Simulation summary

Within DFT (PBE), In3AlN4 (C2/m) (+1% uniaxial strain along [010]) is found to have a lattice parameter a of 10.71 angstrom, a lattice constant b of 3.253 angstrom, a lattice parameter c of 5.598 angstrom, a density of 7.398 g/cc, an average nearest-neighbor distance ⟨dNN⟩ of 2.203 angstrom and a minimum first-shell coordination distance d_min of In of 2.268 angstrom. Within DFT (PBE), Ti3NbN4 (P4/mmm, #123) is found to have a lattice parameter a of 3.043 angstrom, a lattice parameter c of 8.574 angstrom, a density of 6.120 g/cc and an average nearest-neighbor distance ⟨dNN⟩ of 2.115 angstrom. TiSn3S8 (R-3m, #166) (ε_biax = +2.25% in the (0001) plane) was studied in DFT (PBEsol), where its lattice parameter a equals 7.488 angstrom, its lattice parameter c equals 17.03 angstrom, its density equals 3.979 g/cc, its average nearest-neighbor distance ⟨dNN⟩ equals 2.503 angstrom, its minimum first-shell coordination distance d_min of Sn equals 2.579 angstrom and its d_max from Sn to its first coordination shell equals 2.594 angstrom. Measurements on PbSe (clausthalite, cubic, Fm-3m) at ambient pressure find a density of 8.1 g/cm³ (single crystal). Within rev-vdW-DF2, PbSe (lead monoselenide) (Cmcm, #63) (pressurized to 2 GPa) is found to have a lattice parameter a of 4.216 angstrom, a lattice constant b of 11.69 angstrom, a lattice parameter c of 4.437 angstrom, a density of 8.694 g/cc, an average nearest-neighbor distance ⟨dNN⟩ of 2.834 angstrom and a minimum first-shell coordination distance d_min of Se of 2.834 angstrom. Ta3CN2 (Imm2) was studied in DFT (PBEsol), where its lattice parameter a equals 5.822 angstrom, its lattice constant b equals 9.003 angstrom, its lattice parameter c equals 5.257 angstrom, its density equals 14.05 g/cc, its average nearest-neighbor distance ⟨dNN⟩ equals 2.086 angstrom and its minimum first-shell coordination distance d_min of Ta equals 2.036 angstrom. Within DFT (PBEsol), Zr4CAs4 (I4/mmm, #139) (pressurized to 3 GPa) is found to have a lattice parameter a of 4.602 angstrom, a lattice parameter c of 21.09 angstrom, a density of 5.032 g/cc, an average nearest-neighbor distance ⟨dNN⟩ of 2.473 angstrom, a minimum first-shell coordination distance d_min of As of 2.556 angstrom and a d_max from As to its first coordination shell of 2.799 angstrom. Li4Fe3NiO8 (R-3m) (-3.6% biaxial strain in the (0001) plane) was studied in DFT (PBEsol), where its lattice parameter a equals 5.435 angstrom, its lattice parameter c equals 14.44 angstrom, its density equals 5.150 g/cc, its average nearest-neighbor distance ⟨dNN⟩ equals 1.941 angstrom, its minimum first-shell coordination distance d_min of Ni equals 1.955 angstrom and its d_max from Ni to its first coordination shell equals 1.955 angstrom. MnFe2Co2 (Imm2) (-3% uniaxial strain along [100]) was studied in DFT (PBEsol) (remark: doubtful), where its lattice parameter a equals 2.361 angstrom, its lattice constant b equals 3.494 angstrom, its lattice parameter c equals 12.09 angstrom, its density equals 9.472 g/cc, its average nearest-neighbor distance ⟨dNN⟩ equals 2.361 angstrom and its minimum first-shell coordination distance d_min of Co equals 2.361 angstrom. Within DFT (PBE), ordered Na0.5Li0.5NiO2 (C2/m, #12) (ε_biax = -1% in the (001) plane) is found to have a lattice parameter a of 9.963 angstrom, a lattice constant b of 2.806 angstrom, a lattice parameter c of 5.428 angstrom, a density of 4.662 g/cc, an average nearest-neighbor distance ⟨dNN⟩ of 1.973 angstrom and a minimum first-shell coordination distance d_min of Li of 2.156 angstrom. Experiment gives TbNi4B (P6/mmm) a = 4.998 Å (298 K). TbNi4B (P6/mmm, #191) was studied in DFT (PBE), where its lattice parameter a equals 4.970 angstrom and its lattice parameter c equals 6.948 angstrom. Within DFT (PBE), ordered Hg0.5Zn0.5Se0.25Te0.75 (Pm, #6) is found to have a lattice parameter a of 7.721 angstrom, a lattice constant b of 4.449 angstrom, a lattice parameter c of 14.82 angstrom, a density of 6.584 g/cc, an average nearest-neighbor distance ⟨dNN⟩ of 2.663 angstrom and a ∠(a, c) of the conventional cell of 100.0 degrees. ordered Si0.5Sn0.5 (Cm, #8) was studied in DFT (PBEsol), where its lattice parameter a equals 16.73 angstrom, its lattice constant b equals 4.561 angstrom, its lattice parameter c equals 8.678 angstrom, its density equals 5.761 g/cc, its average nearest-neighbor distance ⟨dNN⟩ equals 2.659 angstrom and its ∠(a, c) of the conventional cell equals 116.5 degrees. CaGa4O7 (C2/c, #15) (-1% [001] uniaxial strain) was studied in DFT (PBE), where its lattice parameter a equals 13.31 angstrom, its lattice constant b equals 9.260 angstrom, its lattice parameter c equals 5.631 angstrom, its density equals 4.255 g/cc, its average nearest-neighbor distance ⟨dNN⟩ equals 1.890 angstrom and its minimum first-shell coordination distance d_min of Ga equals 1.826 angstrom. ordered Sn0.5Ge0.25Si0.25 (P3m1, #156) was studied in DFT (PBE), where its lattice parameter a equals 4.326 angstrom, its lattice parameter c equals 7.125 angstrom, its density equals 4.861 g/cc and its average nearest-neighbor distance ⟨dNN⟩ equals 2.648 angstrom. cubic lead hafnium oxide (pressurized to 8 GPa) was studied in DFT (PBEsol), where its lattice parameter a equals 4.052 angstrom, its density equals 10.82 g/cc, its average nearest-neighbor distance ⟨dNN⟩ equals 2.194 angstrom, its minimum first-shell coordination distance d_min of O equals 2.026 angstrom, its d_max from O to its first coordination shell equals 2.026 angstrom and its ΔV/V equals -3.951 %. Ho2Co3C6 (Cmmm) was studied in DFT (PBE), where its lattice parameter a equals 7.259 angstrom, its lattice constant b equals 7.912 angstrom and its lattice parameter c equals 3.529 angstrom. Within DFT (PBEsol), RuCo3GeSi3 (R3, #146) (ε_biax = -0.75% in the (0001) plane) is found to have a lattice parameter a of 6.303 angstrom, a lattice parameter c of 7.978 angstrom, a density of 7.890 g/cc, an average nearest-neighbor distance ⟨dNN⟩ of 2.325 angstrom, a minimum first-shell coordination distance d_min of Si of 2.314 angstrom and a d_max from Si to its first coordination shell of 2.869 angstrom. Experiment gives CoPt (P4/mmm) a = 2.691, c = 3.684 Å (diffraction). Experiment gives CoPt (phase not stated) a density of 15.74 g/cm³ (annealed, partially ordered). fct CoPt was studied in DFT (PBEsol), where its lattice parameter a equals 2.657 angstrom, its lattice parameter c equals 3.658 angstrom, its density equals 16.33 g/cc, its average nearest-neighbor distance ⟨dNN⟩ equals 2.622 angstrom, its minimum first-shell coordination distance d_min of Pt equals 2.622 angstrom and its d_max from Pt to its first coordination shell equals 2.657 angstrom. VW2NbS8 (Pmm2, #25) was studied in PBE+D3(BJ), where its lattice parameter a equals 3.188 angstrom, its lattice constant b equals 11.88 angstrom, its lattice parameter c equals 5.531 angstrom, its density equals 6.089 g/cc, its average nearest-neighbor distance ⟨dNN⟩ equals 2.390 angstrom and its minimum first-shell coordination distance d_min of V equals 2.352 angstrom. SnWO5 (I4mm) (at 8 GPa) was studied in DFT (PBEsol), where its lattice parameter a equals 5.256 angstrom, its lattice parameter c equals 8.740 angstrom, its density equals 5.261 g/cc, its average nearest-neighbor distance ⟨dNN⟩ equals 1.827 angstrom, its minimum first-shell coordination distance d_min of Sn equals 1.942 angstrom and its d_max from Sn to its first coordination shell equals 1.956 angstrom. Experimentally, V4CP2 (P-62m) has a = 9.567, c = 3.166 Å (X-ray diffraction). Within DFT (PBE), V4CP2 (P-62m, #189) is found to have a lattice parameter a of 9.540 angstrom, a lattice parameter c of 3.156 angstrom, a density of 5.561 g/cc, an average nearest-neighbor distance ⟨dNN⟩ of 2.132 angstrom, a minimum first-shell coordination distance d_min of C of 2.014 angstrom and a d_max from C to its first coordination shell of 2.094 angstrom. Within DFT (PBE), ordered InP0.5As0.5 (Pca21, #29) is found to have a lattice parameter a of 7.421 angstrom, a lattice constant b of 7.430 angstrom, a lattice parameter c of 7.409 angstrom, a density of 5.455 g/cc, an average nearest-neighbor distance ⟨dNN⟩ of 2.597 angstrom and a d_min(In–any atom) of 2.561 angstrom. Within DFT (PBEsol), Co2Cu3Al2 (R3m, #160) (ε_biax = +0.5% in the (0001) plane) is found to have a lattice parameter a of 2.623 angstrom, a lattice parameter c of 42.55 angstrom, a density of 7.124 g/cc, an average nearest-neighbor distance ⟨dNN⟩ of 2.504 angstrom, a minimum first-shell coordination distance d_min of Co of 2.426 angstrom and a d_max from Co to its first coordination shell of 2.623 angstrom. Within DFT (PBE), NbTi2Si6 (C222, #21) (-0.75% [010] uniaxial strain) is found to have a lattice parameter a of 4.769 angstrom, a lattice constant b of 8.161 angstrom, a lattice parameter c of 6.603 angstrom, a density of 4.615 g/cc, an average nearest-neighbor distance ⟨dNN⟩ of 2.571 angstrom and a minimum first-shell coordination distance d_min of Si of 2.543 angstrom.